Calculated properties

orthorhombic VPdPt (space group Pmmn), 2:2 superlattice by HSEsol+SOC → volume per atom 13.8 Å³/atom
orthorhombic Pt2Rh2CuAl3 (space group Pmm2), 2:2 superlattice by r2SCAN → volume per atom 13.6 Å³/atom
YInCO (space group P63mc) by PBEsol → volume per atom 15.4 Å³/atom
cubic platinum diselenide (space group Pa-3) by PET-OMAD-S (machine-learned potential) → volume per atom 19.3 Å³/atom [experimental value: PtSe2 (P-3m1): volume 20.18 Å³/atom (diffraction)]
tetragonal SnGeSi2C2 (space group I-4m2), 1:1 superlattice by r2SCAN → volume per atom 16.0 Å³/atom
WZ indium arsenide by MACE-MPA-0+D3(BJ) (machine-learned potential) → volume per atom 28.8 Å³/atom [experimental value: InAs (F-43m): volume 27.79 Å³/atom (diffraction)]
tetragonal Cr4BC (space group P4/nbm), 1:1 superlattice by r2SCAN → volume per atom 9.0 Å³/atom
orthorhombic Pb3SnSe2S2 (space group Pmm2), 1:1 superlattice by WC (remark: doubtful) → volume per atom 27.1 Å³/atom
rhombohedral Ta3Nb3GaPt (space group R3), 1:1 superlattice by PBEsol → volume per atom 16.9 Å³/atom
Co2PtPdCuSi (space group Pmm2), 3 + 3 superlattice by PBEsol → volume per atom 13.9 Å³/atom
orthorhombic SrMg2AsP (space group Cmmm), 1:1 superlattice by PET-MAD-S 1.6 (machine-learned potential) → volume per atom 23.5 Å³/atom
tetragonal Mo2RhCo (space group I4/mmm) by PBEsol → volume per atom 13.4 Å³/atom